First-principles data

GGA-PBEsol run on SrCdC2N4 (P2/m) finished: Γ-point frequency of the computational cell's topmost phonon branch = 2065 cm^-1, energy relative to the composition-weighted average of CdCN2 and SrCN2 in their R-3m forms = 19.67 meV per atom
SG4 run on Hf2ZnN (P63/mmc) finished: D(E) averaged from about 0.2 eV below to about 0.2 eV above EF = 0.383 states/eV per atom
PBEsol+D3 run on ZnIn2S2Se2 (P1, No. 1), external pressure of 6 GPa finished: average volume per atom = 21.6 A^3/atom
HSE06+D3(BJ) run on HfZr2S5Se (P3m1, No. 156) finished: calculated VBM–CBM gap = 1.13 eV
GGA-PBEsol run on trigonal silver dicyanamide (AgC2N3) finished: average volume per atom = 14.5 A^3/atom [experiment: AgC2N3 (Pnma): volume = 14.53 Å³/atom (diffraction)]
HSE06+D3(BJ) run on alpha-As2Te3 (C2/m, No. 12), ε_[001] = -1.5%, uniaxial finished: calculated VBM–CBM gap = 0.57 eV [experiment: unstrained As2Te3 (C2/m): band gap = 1.0 eV (298 K)]
HSE run on FeSi (Pm-3m), -1% biaxial strain in the (111) plane finished: calculated VBM–CBM gap = 0.00 eV [experiment: unstrained FeSi (P213): band gap = 0.04 eV (approximate, correlated semiconductor, low-temperature gap)]
r²SCAN run on InGa4P2Bi3 (R3m) finished: E_f = -0.12 eV atom⁻¹